Within SOGGA, intermetallic Ta2MnNi [P4/mmm] is found to have a formation enthalpy of -0.16 eV/atom.

intermetallic Ba3Au4In2 [C2/m] was studied in PET-OMAD-S (machine-learned potential), where its Voigt–Reuss–Hill shear modulus equals 15.11 GPa, its polycrystalline Young's modulus (Hill) equals 40.88 GPa, its νH equals 0.353, its aggregate compressional wave velocity VP equals 2.666 km/s, its polycrystalline transverse sound velocity equals 1.270 km/s and its Debye temperature from elastic wave velocities equals 139.8 K.

Li10SiP2S12 [P4_2mc] was studied in HSE12s, where its electron effective mass m* equals 0.53 mₑ.

Within r2SCAN+D3(BJ), C4H4N8O2 [P21/c] (at 4.5 GPa) is found to have a lowest zone-centre optic mode frequency (negative when imaginary) of 73.43 cm^-1.

Within SevenNet-l3i5 (machine-learned potential), WMoCo2 [P4/mmm] is found to have a lowest zone-centre optic mode frequency (negative when imaginary) of 31.52 cm^-1.

Within DFT-PBEsol, the iron tin silicide Fe5Sn2Si [Cmmm] (+3% strain applied along the [010] axis) (remark: not the ground state) is found to have a longest Sn bond length in the first coordination shell of 3.142 Å and an average transverse strain of -1.163 %.

Within DFT-r2SCAN, zirconium oxide (ZrO2) [Pca2_1] (sheared by +3% between the [010] and [100] axes) is found to have a harmonic mean of the directional hole effective masses of 2.052 mₑ, an energy relative to the unstrained structure of 3.923 meV/atom and a shearing stress of 3.659 GPa.

Within DFT-PBEsol, GaAl4N2As3 [I-4m2] is found to have a volume per atom of 17.2 Å³ per atom.

Within SevenNet-0 (machine-learned potential), the thulium manganese germanide TmMn2Ge2 [I4/mmm] (+1.5% equibiaxial strain in (110)) is found to have a volume per atom of 16.9 Å³ per atom.

Within DFT (LDA), the mercury phosphide HgP2 [P6_3/mmc] (remark: doubtful: it includes the strain energy of another functional's geometry) is found to have a formation enthalpy of 0.07 eV/atom.

Experiment gives BaTiO3 (P4mm) an electron mass of 6.5 m_e. Within WC, BaTiO3 [Amm2] is found to have an electron effective mass m* of 0.70 mₑ.

Within DFT-r2SCAN, the dysprosium copper silicide DyCu2Si2 [I4/mmm] (remark: doubtful: the cells may be in different spin or electronic states, so their differences needn't come from the stated change) is found to have a DOS within ~0.2 eV of EF of 0.517 states/eV per atom and a spin polarization near EF of -52.92 %.

Within MACE-MPA-0 (machine-learned potential), ZrTaCSn [P3m1] (P3m1 order with 17% unlike pairs) is found to have a total-energy difference E − E(ordered P-3m1) of -6.587 meV/atom.

Within DFT (LDA), the niobium vanadium iodide NbVI6 [P-31m] (-0.75% strain applied along the [11-20] axis) is found to have a magnetization M of 0.37 μB/atom.

Measurements on unstrained ZnSe (F-43m) find a hole mass of 0.6 m_e (density-of-states). wurtzite zinc(II) selenide (-3% strain applied along the [11-20] axis) was studied in DFT (LDA), where its harmonic mean of the directional hole effective masses equals 0.243 mₑ, its energy relative to the unstrained structure equals 5.462 meV/atom and its uniaxial stress (tension positive) equals -2.693 GPa.

intermetallic Nb3Ru5Ir4 [Pmmm] was studied in DFT-HSE06, where its DOS within ~0.4 eV of EF equals 0.657 states/eV per atom.

SnMg2SiAs4 [I-4] (+2% equibiaxial strain in (100)) was studied in DFT-r2SCAN, where its threshold energy for strong absorption (10 per micrometer) equals 2.081 eV, its power reflection coefficient at 589 nm equals 37.89 %, its real refractive index (589 nm) equals 4.133, its k (589 nm) equals 0.521, its real refractive index (193 nm) equals 1.494 and its k (193 nm) equals 2.329.

Ti3VS3Se5 [P3m1] (+3% uniaxial strain along [1-100], other dimensions held) was studied in HSE06+D3(BJ), where its calculated electronic band gap equals 0.00 eV.

In experiments on AgAlSe2 (I-42d), the band gap is 2.55 eV. silver aluminum diselenide (AgAlSe2) [P-4m2] was studied in HSEsol, where its calculated electronic band gap equals 1.71 eV.

Within DFT-PBEsol, intermetallic Au5Zn4Pb [P4/mmm] (with the lattice vectors of Au5Zn4Ge) is found to have a DOS within ~0.2 eV of EF of 0.264 states/eV per atom.

Within SevenNet-l3i5+D3(BJ) (machine-learned potential), the scandium indium aluminum nitride Sc2InAl2N5 [P-1] is found to have a lowest zone-centre optic mode frequency (negative when imaginary) of -122.9 cm^-1.

intermetallic MnFe [Pmma] was studied in PET-OMat-S (machine-learned potential), where its formation enthalpy equals -0.02 eV/atom.

Within DFT-PBEsol, intermetallic TiCo7 [P-6m2] (-1.5% equibiaxial strain in (0001)) is found to have a DOS within ~0.2 eV of EF of 1.131 states/eV per atom, a spin polarization near EF of -48.55 %, a largest atomic spin magnetic moment of 1.373 μB, an energy relative to the unstrained structure of 7.298 meV/atom and a mean in-plane stress (negative in compression) of -7.420 GPa.

ordered SnS0.8Se1.2 [P3m1] was studied in PET-OMat-S (machine-learned potential) (remark: doubtful: it includes the strain energy of another functional's geometry), where its formation enthalpy equals -0.33 eV/atom.